HSE06@PBE predicts that CdZnTe2 (space group P-4m2) has a calculated band gap of 1.49 eV.
HSE06@PBE gives GaAl2N3 (space group P-3m1) (biaxial ε∥ = +3.6%, (10-10) plane) a calculated smallest direct gap of 4.650 eV. Experimentally, GaAl2N3 (alloy, P63mc) has a band gap of 4.87 eV (film, optical transmittance and reflectance).